Computed values

Task: estimate the DFT (PBEsol) result for inverse spinel Cd2SnO4 [Imma] (remark: doubtful: it includes the strain energy of another functional's geometry).
Answer: formation enthalpy -1.39 eV atom⁻¹

Task: estimate the DFT (PBEsol) result for alpha-W2C [P-3m1].
Answer: V/N 12.4 Å³ per atom

Measurements on TlCl (Pm-3m) find a hole mass of 0.58 m_e (CsCl structure, along parallel, polaron mass, X point).
Q: What does DFT (PBEsol) give for CsCl-type TlCl?
A: The hole effective mass (harmonic mean over directions) is 0.352 m₀.

Task: estimate the PBE+U result for Sr4V2AgO9 [Fmm2].
Answer: maximum site-projected spin moment 0.650 μ_B

Q: What does rVV10 give for InGa2P3 [I-4m2] (-3.6% uniaxial strain along [100])?
A: The average electron effective mass is 0.09 m₀.

Q: What does rev-vdW-DF2 give for GaBPSb [R3m]?
A: The V/N is 18.7 Å³ per atom.

Q: What does RPBE give for Zr2CN [R-3m] (remark: doubtful: it includes the strain energy of another functional's geometry)?
A: The energy relative to the P-3m1 ordering is -30.81 meV/atom.

Q: What does DFT (r2SCAN) give for Li2BrCl [Fd-3m]?
A: The V/N is 18.4 Å³ per atom.

Task: estimate the DFT (PBEsol) result for BaCu2S2 [I4/mmm] (-1% uniaxial strain along [100]) (remark: without LO-TO splitting).
Answer: highest Γ-point phonon frequency 303 1/cm

Task: estimate the DFT (r2SCAN) result for CuSbS2 [C2/c] (remark: doubtful).
Answer: hole effective mass (harmonic mean over directions) 0.977 m₀

Q: What does PET-OMat-S (machine-learned potential) give for rock-salt MgS?
A: The longitudinal acoustic velocity (polycrystalline average) is 7.296 km/s, the isotropic aggregate V_S is 4.422 km/s and the Debye temperature from elastic constants is 556.7 K.

Q: What does GFN1-xTB (tight binding) give for SbGa5As6 [P31m]?
A: The elastic stiffness coefficient c11 is 64.13 GPa, the elastic stiffness coefficient c12 is 61.64 GPa, the elastic stiffness coefficient c13 is 48.19 GPa, the elastic stiffness coefficient c33 is 71.54 GPa and the elastic stiffness coefficient c44 is 18.83 GPa.

Task: estimate the DFT (PBEsol) result for BiSb [R3m] (+4.5% axial strain along [0001] at fixed cross-section).
Answer: calculated energy gap 0.00 eV

When unstrained Li2ZnSnSe4 (Pc) is measured, the volume is 24.45 Å³/atom (296 K, diffraction).
Q: What does optB88-vdW give for Li2ZnSnSe4 [I-4] (+1% biaxial strain in the (001) plane)?
A: The V/N is 25.5 Å³ per atom.

Task: estimate the PET-OMAD-S (machine-learned potential) result for YSc2In2N5 [I4/mmm].
Answer: V/N 12.4 Å³ per atom

In the lab, unstrained Co0.75Mn0.25 (alloy, Fm-3m) shows a saturation moment per atom of 0.5 μB (magnetisation).
Task: estimate the DFT (PBE) result for MnCo3 [R-3m] (ε_biax = -1.5% in the (0001) plane, all other strains zero).
Answer: net magnetization 1.95 Bohr magnetons per atom

Task: estimate the DFT (PBEsol) result for cubic CsPbBr3 [Pm-3m].
Answer: average electron effective mass 0.19 m₀

Task: estimate the rVV10 result for hexagonal graphite (C) ((0001) biaxial strain, ε = +3%) (remark: doubtful).
Answer: lowest q = 0 optical phonon frequency ν_opt (minus sign if imaginary) 35.20 1/cm

Q: What does revPBE give for Na2MgGeO4 [Pmm2]?
A: The formation enthalpy is -1.64 eV atom⁻¹.

Task: estimate the PET-OMat-S (machine-learned potential) result for TaNb3As2P2 [Pmm2].
Answer: formation enthalpy -0.79 eV atom⁻¹

Q: What does HSE06@PBE give for a sheet of GeTe?
A: The ionisation energy is 4.35 eV.

Task: estimate the DFT (r2SCAN) result for Bi2FeAlO6 [P4/mmm] (remark: doubtful).
Answer: net magnetization 0.47 Bohr magnetons per atom

Q: What does revPBE give for SiGe [P63/mmc]?
A: The formation enthalpy is 0.37 eV atom⁻¹.

Task: estimate the DFT-LDA result for infinite-layer CaCuO2.
Answer: V/N 11.1 Å³ per atom

Task: estimate the MACE-MPA-0 (machine-learned potential) result for HfZr2GeS8 [Pmm2] (remark: doubtful: it relaxed to a cell whose proportions differ from the given one's by over 8%).
Answer: V/N 24.3 Å³ per atom

Q: What does GFN1-xTB (tight binding) give for Mo4Se7Te [Pm] (remark: doubtful: it relaxed to a cell whose proportions differ from the given one's by over 8%)?
A: The V/N is 20.2 Å³ per atom.

When SrSe (Fm-3m) is measured, the density is 4.53 g/cm³ (rock-salt, calculated density) and a = 6.24 Å (NaCl type).
Q: What does DFT (r2SCAN) give for rock-salt SrSe [Fm-3m]?
A: The mass per unit volume is 4.469 g/cm^3, the avg. NN distance r_NN is 3.140 Å, the lattice constant a is 6.279 Å and the mean Se-site bond distance (CN = 6) is 3.140 Å.

Task: estimate the MACE-MPA-0 (machine-learned potential) result for Pt2CuAl [P4/mmm] (+1.2% uniaxial strain along [001]).
Answer: V/N 14.1 Å³ per atom

Task: estimate the DFT (r2SCAN) result for InAlPSb [P3m1].
Answer: V/N 27.3 Å³ per atom

Q: What does DFT (r2SCAN) give for MoCSi [I4mm] (+1% biaxial strain in the (001) plane)?
A: The lattice constant a is 2.985 Å, the length of lattice vector c is 8.593 Å, the mass per unit volume is 5.901 g/cm^3, the avg. NN distance r_NN is 2.099 Å, the distance from molybdenum to the closest atom in its first coordination shell is 2.148 Å and the longest center-to-vertex distance in the Mo coordination polyhedron is 2.148 Å.

Q: What does DFT (PBE) give for Zr2Fe2AsI [R3m] (remark: doubtful)?
A: The average electron effective mass is 0.41 m₀.

Task: estimate the DFT (PBE) result for Hg3SeTe2 [P-3m1] (under 1 GPa pressure).
Answer: calculated energy gap 0.00 eV